Simulation summary

Calculations on Al2NiCo (P4/mmm, #123) with PET-OMat-S (machine-learned potential) yield a VRH shear modulus G of 66.88 GPa, a Young's modulus (Voigt–Reuss–Hill average) of 176.5 GPa, a mixing enthalpy with respect to Pm-3m CoAl and Pm-3m NiAl of 16.55 meV/atom, a Poisson's ratio (Hill) of 0.319, an aggregate compressional wave velocity V_P of 6.472 km/s and a speed of sound (shear waves, polycrystal) of 3.335 km/s.

With MACE-MPA-0 (machine-learned potential), we obtain for Bi3Y4Sb (Pm-3m, #221) a VRH shear modulus G of 31.70 GPa, a Young's modulus (Voigt–Reuss–Hill average) of 79.39 GPa, a highest Γ-point phonon frequency of the simulation cell of 148.4 1/cm, a mixing enthalpy with respect to Fm-3m YBi and Fm-3m YSb of 4.401 meV/atom, a Poisson's ratio (Hill) of 0.252 and an aggregate compressional wave velocity V_P of 3.625 km/s.

With PET-OMat-S (machine-learned potential), we obtain for Al8Co3Ir5 (Amm2, #38) a VRH shear modulus G of 113.0 GPa and a Young's modulus (Voigt–Reuss–Hill average) of 286.6 GPa.

With EAM (force field), we obtain for Co3Fe2Al (P-3m1, #164) a VRH shear modulus G of 65.86 GPa, a Young's modulus (Voigt–Reuss–Hill average) of 174.2 GPa, a highest Γ-point phonon frequency of the simulation cell of 362.2 1/cm and a mixing enthalpy with respect to Pm-3m FeCo and Pm-3m AlCo of -81.75 meV/atom.

Calculations on LiYAlSi2 (Imm2) with PET-OMat-S (machine-learned potential) yield a VRH shear modulus G of 29.93 GPa and a Young's modulus (Voigt–Reuss–Hill average) of 77.98 GPa.

Calculations on HfZrGe2O8 (I-4) with DFT-PBE yield a VRH shear modulus G of 86.88 GPa, a Young's modulus (Voigt–Reuss–Hill average) of 228.6 GPa, an elastic constant C11 of 388.8 GPa, an elastic constant C12 of 162.1 GPa, an elastic constant C13 of 125.0 GPa and an elastic constant C33 of 286.5 GPa.

Calculations on VMoCo2Si2 (Pmn21) with PET-OMat-S (machine-learned potential) yield a VRH shear modulus G of 111.7 GPa and a Young's modulus (Voigt–Reuss–Hill average) of 286.3 GPa.

Calculations on AgCs5S3 (P-62m, #189) with PET-OMAD-S+D3(BJ) (machine-learned potential) yield a VRH shear modulus G of 3.87 GPa, a Young's modulus (Voigt–Reuss–Hill average) of 10.73 GPa, an elastic constant C11 of 34.30 GPa, an elastic constant C12 of 29.69 GPa, an elastic constant C13 of 1.04 GPa and an elastic constant C33 of 23.99 GPa.

Calculations on BaSrSi2N4 (Cmc21) with PET-MAD-S 1.6 (machine-learned potential) yield a VRH shear modulus G of 31.55 GPa, a Young's modulus (Voigt–Reuss–Hill average) of 85.93 GPa, a highest Γ-point phonon frequency of the simulation cell of 1078 1/cm, a mixing enthalpy with respect to Cmce BaSiN2 and Cmce SrSiN2 of 12.99 meV/atom, a Poisson's ratio (Hill) of 0.362 and an aggregate compressional wave velocity V_P of 5.500 km/s.

With DFT (LDA), we obtain for Pb4TeSe3 (Pm-3m) (remark: doubtful) a VRH shear modulus G of 32.89 GPa, a Young's modulus (Voigt–Reuss–Hill average) of 82.77 GPa, a Poisson's ratio (Hill) of 0.258, an aggregate compressional wave velocity V_P of 3.396 km/s, a speed of sound (shear waves, polycrystal) of 1.938 km/s and a Debye temperature from elastic wave velocities of 210.4 K.

With PET-OMat-S+D3(BJ) (machine-learned potential), we obtain for ZrSe2 (P-3m1) a VRH shear modulus G of 29.36 GPa, a Young's modulus (Voigt–Reuss–Hill average) of 71.19 GPa, an elastic constant C11 of 111.9 GPa, an elastic constant C12 of 23.42 GPa, an elastic constant C13 of 14.40 GPa and an elastic constant C33 of 61.15 GPa.

With DFT-PBE, we obtain for In2PAs (P213) a VRH shear modulus G of 28.38 GPa, a Young's modulus (Voigt–Reuss–Hill average) of 71.87 GPa, an elastic constant C11 of 89.27 GPa, an elastic constant C12 of 32.31 GPa and an elastic constant C44 of 28.31 GPa.

With PET-OMat-S+D3(BJ) (machine-learned potential), we obtain for Hf4CP4 (I4/mmm) (remark: doubtful: the cell is unstable against strain in DFT) a VRH shear modulus G of 14.29 GPa, a Young's modulus (Voigt–Reuss–Hill average) of 40.82 GPa, an elastic constant C11 of 157.7 GPa, an elastic constant C12 of 93.87 GPa, an elastic constant C13 of 70.49 GPa and an elastic constant C33 of 103.2 GPa.

Calculations on MoSeTe (P6_3mc, #186) with PET-OMat-S+D3(BJ) (machine-learned potential) yield a VRH shear modulus G of 36.22 GPa, a Young's modulus (Voigt–Reuss–Hill average) of 89.56 GPa, an elastic constant C11 of 162.2 GPa, an elastic constant C12 of 34.20 GPa, an elastic constant C13 of 17.03 GPa and an elastic constant C33 of 81.53 GPa.

With Stillinger-Weber (force field), we obtain for ZnHg3Se2TeS (Pm, #6) a VRH shear modulus G of 20.21 GPa, a Young's modulus (Voigt–Reuss–Hill average) of 54.23 GPa, a highest Γ-point phonon frequency of the simulation cell of 383.5 1/cm, a mixing enthalpy with respect to Pm Hg3ZnSe2Te2 and Pm Hg3ZnSe2S2 of 11.98 meV/atom, a Poisson's ratio (Hill) of 0.342 and an aggregate compressional wave velocity V_P of 3.341 km/s.

Calculations on AlGaAsSb (P3m1, #156) with SevenNet-l3i5 (machine-learned potential) yield a VRH shear modulus G of 24.87 GPa, a Young's modulus (Voigt–Reuss–Hill average) of 64.61 GPa, an elastic constant C11 of 88.09 GPa, an elastic constant C12 of 37.98 GPa, an elastic constant C13 of 32.25 GPa and an elastic constant C33 of 101.4 GPa.

With DFT-PBEsol, we obtain for BiYCd2O4Br2 (Pm, #6) a VRH shear modulus G of 14.89 GPa, a Young's modulus (Voigt–Reuss–Hill average) of 39.06 GPa, a highest Γ-point phonon frequency of the simulation cell of 551.4 1/cm, a Poisson's ratio (Hill) of 0.311, an aggregate compressional wave velocity V_P of 3.038 km/s and a speed of sound (shear waves, polycrystal) of 1.589 km/s.

Calculations on CuIrMo6 (P4/mmm, #123) with PET-OMAD-S (machine-learned potential) (remark: doubtful: it relaxed to a cell whose proportions differ from the given one's by over 8%) yield a VRH shear modulus G of 80.09 GPa, a Young's modulus (Voigt–Reuss–Hill average) of 217.1 GPa, an elastic constant C11 of 322.7 GPa, an elastic constant C12 of 181.0 GPa, an elastic constant C13 of 236.8 GPa and an elastic constant C33 of 305.8 GPa.

With PET-MAD-S 1.6 (machine-learned potential), we obtain for Be6TeS5 (Cm, #8) a VRH shear modulus G of 61.17 GPa, a Young's modulus (Voigt–Reuss–Hill average) of 149.8 GPa, a highest Γ-point phonon frequency of the simulation cell of 613.9 1/cm, a mixing enthalpy with respect to F-43m BeS and F-43m BeTe of 52.62 meV/atom, a Poisson's ratio (Hill) of 0.225 and an aggregate compressional wave velocity V_P of 7.529 km/s.

With PET-OMat-S (machine-learned potential), we obtain for VTaN (P4/nmm, #129) a VRH shear modulus G of 130.5 GPa, a Young's modulus (Voigt–Reuss–Hill average) of 337.1 GPa, an elastic constant C11 of 452.8 GPa, an elastic constant C12 of 215.8 GPa, an elastic constant C13 of 161.6 GPa and an elastic constant C33 of 444.5 GPa.

Calculations on Zn4Te2SeS (P-42m, #111) with MACE-MPA-0 (machine-learned potential) yield a VRH shear modulus G of 22.54 GPa, a Young's modulus (Voigt–Reuss–Hill average) of 58.97 GPa, a highest Γ-point phonon frequency of the simulation cell of 242.6 1/cm, a mixing enthalpy with respect to P-43m Zn4Te3Se and P-43m Zn4SeS3 of 33.12 meV/atom, a Poisson's ratio (Hill) of 0.308 and an aggregate compressional wave velocity V_P of 4.011 km/s.

Calculations on NaSc2AgO4 (C2/m) with MACE-MPA-0+D3(BJ) (machine-learned potential) yield a VRH shear modulus G of 44.51 GPa and a Young's modulus (Voigt–Reuss–Hill average) of 118.1 GPa.

With CHGNet 0.3.0 (machine-learned potential), we obtain for zinc-blende InP (F-43m) a VRH shear modulus G of 15.86 GPa, a Young's modulus (Voigt–Reuss–Hill average) of 42.52 GPa, an elastic constant C11 of 62.52 GPa, an elastic constant C12 of 35.32 GPa, an elastic constant C44 of 17.58 GPa and a Poisson's ratio (Hill) of 0.340. In experiments on InP (F-43m), the shear modulus is 33 GPa, the Young's modulus is 95 GPa (polycrystal), the C11 is 101.1 GPa (298 K), the C12 is 56.1 GPa, the C44 is 46 GPa (single crystal, 298 K) and the Poisson's ratio is 0.369 (zincblende, single crystal, 300 K, stress and transverse strain within {111} plane, from measured elastic constants, ultrasonic wave velocities).

With DFT-PBE, we obtain for GaIn5P5Sb (P3m1, #156) a VRH shear modulus G of 29.21 GPa, a Young's modulus (Voigt–Reuss–Hill average) of 74.49 GPa, an elastic constant C11 of 98.84 GPa, an elastic constant C12 of 34.39 GPa and an elastic constant C13 of 29.69 GPa.

With PET-MAD-S 1.6 (machine-learned potential), we obtain for Hf5ZrC3N3 (Cm, #8) a VRH shear modulus G of 163.0 GPa, a Young's modulus (Voigt–Reuss–Hill average) of 390.5 GPa, a highest Γ-point phonon frequency of the simulation cell of 632.8 1/cm, a mixing enthalpy with respect to C2/m ZrHf5N6 and C2/m ZrHf5C6 of -72.87 meV/atom, a Poisson's ratio (Hill) of 0.198 and an aggregate compressional wave velocity V_P of 5.984 km/s.

Calculations on CaCd3Ge (P4/nmm) with PET-MAD-S 1.6 (machine-learned potential) yield a VRH shear modulus G of 15.39 GPa, a Young's modulus (Voigt–Reuss–Hill average) of 41.79 GPa, an elastic constant C11 of 67.21 GPa, an elastic constant C12 of 37.22 GPa, an elastic constant C13 of 36.43 GPa and an elastic constant C33 of 89.52 GPa.

With PET-OMat-S (machine-learned potential), we obtain for ordered MnSi0.5Ge0.5 (P2_1, #4) a VRH shear modulus G of 96.10 GPa and a Young's modulus (Voigt–Reuss–Hill average) of 222.8 GPa.

Calculations on NbTaNa2O6 (R3, #146) with SevenNet-0 (machine-learned potential) yield a VRH shear modulus G of 51.44 GPa, a Young's modulus (Voigt–Reuss–Hill average) of 133.7 GPa, an elastic constant C11 of 199.2 GPa, an elastic constant C12 of 70.44 GPa, an elastic constant C13 of 69.27 GPa and an elastic constant C33 of 184.6 GPa.

With DFT-PBEsol, we obtain for CdSrSbF (P4/nmm, #129) a VRH shear modulus G of 21.84 GPa, a Young's modulus (Voigt–Reuss–Hill average) of 56.82 GPa, an elastic constant C11 of 102.2 GPa, an elastic constant C12 of 21.94 GPa and an elastic constant C13 of 33.80 GPa.

Calculations on Bi3Sb3SeS2Te6 (Cm, #8) with MACE-MPA-0+D3(BJ) (machine-learned potential) yield a VRH shear modulus G of 18.28 GPa, a Young's modulus (Voigt–Reuss–Hill average) of 46.58 GPa, a highest Γ-point phonon frequency of the simulation cell of 203.6 1/cm and a mixing enthalpy with respect to R3m BiSbSeTe2 and R3m BiSbSTe2 of 1.879 meV/atom.

With PET-OMat-S (machine-learned potential), we obtain for ZnIn2Te2Se2 (Fmm2) a VRH shear modulus G of 15.34 GPa, a Young's modulus (Voigt–Reuss–Hill average) of 38.70 GPa, a highest Γ-point phonon frequency of the simulation cell of 186.7 1/cm, a mixing enthalpy with respect to I-42m ZnIn2Se4 and I-42m ZnIn2Te4 of 8.334 meV/atom, a Poisson's ratio (Hill) of 0.261 and an aggregate compressional wave velocity V_P of 3.008 km/s.

With r²SCAN+D3(BJ)-ATM, we obtain for Hg2TeSe (P-4m2) (remark: doubtful) a VRH shear modulus G of 10.54 GPa, a Young's modulus (Voigt–Reuss–Hill average) of 29.40 GPa, a Poisson's ratio (Hill) of 0.395, an aggregate compressional wave velocity V_P of 2.777 km/s, a speed of sound (shear waves, polycrystal) of 1.157 km/s and a Debye temperature from elastic wave velocities of 122.7 K.